First-principles data

Au (Fm-3m) | PBE+D3 | mean atomic volume 17 A^3/atom [experiment: volume = 16.88 Å³/atom (293 K, diffraction)]
ZnTe (F-43m) | r²SCAN | mean atomic volume 28 A^3/atom [experiment: volume = 28.22 Å³/atom (diffraction)]
GaAlN2 (R-3m) | HSE06@PBE | calculated minimum direct energy gap 4.158 eV
rock-salt lead selenide (Fm-3m) | GGA-PBE | isotropic aggregate VP 3.226 km/s | shear sound speed (polycrystalline) 1.837 km/s | Debye temperature derived from elastic moduli 195.4 K [experiment: longitudinal speed of sound = 3200 m/s, or 3.2 km/s (300 K, ultrasonic pulse-echo), transverse speed of sound = 1750 m/s (300 K, ultrasonic pulse-echo), Debye temperature = 138 K (200 K, calorimetric)]
hexagonal Na5Mg (P-62m) | GGA-PBEsol | isotropic aggregate VP 3.766 km/s | shear sound speed (polycrystalline) 1.977 km/s | Debye temperature derived from elastic moduli 206.5 K